rhombohedral CdGa4Bi4Te (R3m) (biaxial ε∥ = +1.5%, (11-20) plane) was studied in PET-OMat-S+D3(BJ) (machine-learned potential), where its cell volume per atom equals 34 Å³/atom.
Within DFT-HSE06, Mg2Pd2Al (C2/m) is found to have a cell volume per atom of 17 Å³/atom.
orthorhombic ZrSc2Pt3Pd3In3 (Imm2) (biaxial ε∥ = +1%, (100) plane) was studied in PET-MAD-S 1.6 (machine-learned potential), where its cell volume per atom equals 18 Å³/atom.
tetragonal MgCu2HfTe4 (I-42m) (biaxial ε∥ = -3%, (001) plane) was studied in PET-OMAD-S (machine-learned potential), where its cell volume per atom equals 29 Å³/atom.
Within rSCAN, rhombohedral GaAlPAs (R3m) is found to have a cell volume per atom of 22 Å³/atom.
tetragonal CaZn2Al2 (P4/nmm) was studied in DFT-HSE06, where its cell volume per atom equals 20 Å³/atom.
rhombohedral Hg4SSe2Te (R3m) was studied in PET-OMat-S (machine-learned potential), where its cell volume per atom equals 31 Å³/atom.
Within DFT (LDA), tetragonal RbMgAgTe2 (I-4m2) (-1% [001] uniaxial strain) is found to have a cell volume per atom of 29 Å³/atom.
Measurements on CsICl2 (R-3m) find a volume of 35.27 Å³/atom (diffraction). CsICl2 (P63/mmc) was studied in PET-OMat-S (machine-learned potential), where its cell volume per atom equals 56 Å³/atom.
Within DFT-r2SCAN, Al4N3As (Cm) is found to have a cell volume per atom of 13 Å³/atom.
tetragonal BaZnIn3 (I4mm) was studied in r²SCAN+SOC, where its cell volume per atom equals 27 Å³/atom.
orthorhombic ordered PbSe0.75Te0.25 (Cmmm) was studied in r²SCAN-L, where its cell volume per atom equals 31 Å³/atom.
rhombohedral NbInO2 (R-3m) was studied in DFT-PBEsol, where its cell volume per atom equals 14 Å³/atom.
Within PET-OMat-S+D3(BJ) (machine-learned potential), cubic Cs2HgTe (Fm-3m) is found to have a cell volume per atom of 44 Å³/atom.
Ag2B (P63/mmc) was studied in r²SCAN+SOC, where its cell volume per atom equals 14 Å³/atom.
In experiments on NaO (P-62m), the volume is 12.48 Å³/atom (diffraction). Within DFT (LDA), orthorhombic NaO (Cmce) is found to have a cell volume per atom of 12 Å³/atom.
Within OFR2, trigonal K2SO3 (P-3m1) is found to have a cell volume per atom of 17 Å³/atom.
hexagonal KSrSb (P63/mmc) was studied in DFT-PBEsol, where its cell volume per atom equals 34 Å³/atom.
Within r²SCAN+SOC, tetragonal LaAu4In2 (I4/mmm) is found to have a cell volume per atom of 21 Å³/atom.
Within DFT-HSE06, monoclinic Pd5Ge (C2/m) is found to have a cell volume per atom of 15 Å³/atom.
cubic CsZnSb (F-43m) was studied in r²SCAN+D3(BJ), where its cell volume per atom equals 34 Å³/atom.
Within DFT-PBEsol, tetragonal LaIrGe2Si (I4mm) is found to have a cell volume per atom of 19 Å³/atom.
Within optPBE-vdW, tetragonal NbVW2 (P4/mmm) is found to have a cell volume per atom of 16 Å³/atom.
Within rVV10, monoclinic Sn2Te2Se (C2/m) is found to have a cell volume per atom of 31 Å³/atom.
Within PET-OMAD-S (machine-learned potential), AgTaCl6 (R-3) (at 1.5 GPa) is found to have a cell volume per atom of 23 Å³/atom.
Within DFT-HSE06, Zn5S4Te (P3m1) (-3% uniaxial strain along [1-100]) is found to have a cell volume per atom of 21 Å³/atom.
BaAuAgGe2 (I-4m2) was studied in LAK, where its cell volume per atom equals 24 Å³/atom.
Within DFT-PBEsol, orthorhombic Hg3STe2 (Cmc21) is found to have a cell volume per atom of 31 Å³/atom.
Zr2N (I41/amd) (+1.5% biaxial strain in the (001) plane) was studied in DFT-PBEsol, where its cell volume per atom equals 16 Å³/atom.
In experiments on unstrained ZnS (F-43m), the volume is 20.51 Å³/atom (diffraction). zinc-blende ZnS (biaxial ε∥ = +0.5%, (111) plane) was studied in MS-PBEl, where its cell volume per atom equals 20 Å³/atom.
Experimentally, AgInTe2 (I-42d) has a volume of 33.02 Å³/atom (diffraction). chalcopyrite AgInTe2 was studied in DFT-r2SCAN, where its cell volume per atom equals 34 Å³/atom.
Within r²SCAN+D3(BJ), orthorhombic Al5Ga (Cmmm) is found to have a cell volume per atom of 16 Å³/atom.